Calculated properties

Formula	Symmetry	Case	Theory	Result	measured
Y3Ni4B4C3	I4/mmm	-	r2SCAN+rVV10	largest principal plasma frequency 3.45 eV; ħω_p,max − ħω_p,min 0.83 eV	-
Ga3AsO6	Pm	-	r2SCAN+D4	magnetic moment 0.00 Bohr magnetons per atom	-
PtB	P-3m1	-	PBEsol with the coupling to phonons	γ 0.49 mJ/(mol K²)	-
Li4BaAl	R-3m	element: Ba	PBEsol, harmonic	PBEsol frequency of the lowest zone-center optical mode (imaginary given as negative) 29 cm-1; ω_max(Γ) (PBEsol, no NAC) 398 cm-1; lowest phonon frequency at cell-doubling q-points (PBEsol, negative if imaginary) 17 cm-1; PBEsol frequency of the most unstable phonon mode (negative, or 0 if no mode is unstable) 0 cm-1; ω_max (PBEsol phonons) 407 cm-1; ⟨ω_ph⟩ from PBEsol 220 cm-1	-
T2-MgAl2C2	-	-	r2SCAN+rVV10	crystal density 2.99 g/cm3; energy relative to the most stable decomposition products -40 meV per atom; energy of cohesion 5.14 eV atom⁻¹	-
MgPb3	Pm-3m	-	PBEsol	magnetic moment 0.00 Bohr magnetons per atom	-
TiCoAl5	P4/mmm	-	r²SCAN	lowest principal value of ρ_e-ph at 300 K from the r2SCAN functional 10.05 μΩ·cm; resistivity anisotropy ρ_max/ρ_min (r2SCAN) 1.39; phonon-limited electrical resistivity at 77 K from the Ziman formula 0.99 μΩ·cm; temperature coefficient of the phonon-limited resistivity at 300 K in r2SCAN 0.40 % per K; Drude mean free time of electrons at 300 K from the r2SCAN functional 21.2 fs; unscreened plasma frequency ω_p from the r²SCAN functional 4.57 eV	-
CsCu3O2	P-3m1	temperature: 300, bands: hse06, carriers: holes, doping: 19	AMSET (r2SCAN's bands fitted to HSE06's, with spin-orbit coupling)	AMSET-calculated hole mobility μ_h at 300 K 4 cm² V⁻¹ s⁻¹; second-best-axis μ_p at 300 K computed with AMSET 6 cm² V⁻¹ s⁻¹; relative contribution of polar optical phonons to hole scattering in the pure crystal at 300 K 98 %; intrinsic hole–polar-phonon scattering rate at 300 K 364.2 per ps; AMSET-calculated mobility at 300 K for a hole concentration of 10¹⁹ cm⁻³ 10 cm² V⁻¹ s⁻¹; AMSET-predicted p-type electrical conductivity at a carrier density of 10¹⁹ cm⁻³ and T = 300 K 15 S/cm	-
CdSb2S4	R-3m	-	HSE06	computed smallest direct band-gap energy E_g,dir 1.14 eV	-
TlAlTe2	I4/mcm	-	r2SCAN+rVV10	magnetic moment 0.00 Bohr magnetons per atom	-
MgMnBr6	R-3	-	HSE06	computed band gap 0.65 eV	-
HgTaO3	C2/m	-	HSE06	computed smallest direct band-gap energy E_g,dir 3.84 eV; crystal density 7.95 g/cm3; energy relative to the most stable decomposition products 76 meV per atom	-
rocksalt LaS	Fm-3m	-	r2SCAN+rVV10	V/N 25.2 Å³ per atom	volume 24.24 Å³/atom (diffraction)
La2Hg2Cd12Zn3	C2/m	-	r²SCAN	magnetic moment 0.00 Bohr magnetons per atom	-
LaY2Ni2	Cmmm	-	r²SCAN	magnetic moment 0.00 Bohr magnetons per atom	-
CaZn2N2	P-3m1	-	an optimally tuned hybrid (PBE-based, with a spin-orbit correction)	computed difference between the minimum direct gap and the fundamental gap with the optimally tuned hybrid functional 0.00 eV	-
Li2ZnSb	F-43m	-	r2SCAN+rVV10	magnetic moment 0.00 Bohr magnetons per atom	-
TlSnVO4	R3m	-	r2SCAN+rVV10	V/N 20.0 Å³ per atom	-
Pb4OSe3	P4/nmm	-	r2SCAN+rVV10	crystal density 8.18 g/cm3; energy relative to the most stable decomposition products 55 meV per atom; energy of cohesion 3.69 eV atom⁻¹	-
SrNiP	P-6m2	-	r²SCAN	crystal density 4.95 g/cm3; energy of cohesion 4.23 eV atom⁻¹; density of states at the Fermi level 0.53 per eV per atom	-
AcIr3Al2	P6/mmm	-	anisotropic Eliashberg theory in PBEsol	superconducting transition temperature from anisotropic Eliashberg theory 6.1 K	-
PbI4	I4/mmm	-	rev-vdW-DF2	E_f -0.10 eV atom⁻¹	-
BaF6	I41/amd	-	r2SCAN+rVV10	V/N 16.8 Å³ per atom	-
NbO2I	Ama2	-	r2SCAN+rVV10	E_f -2.23 eV atom⁻¹	-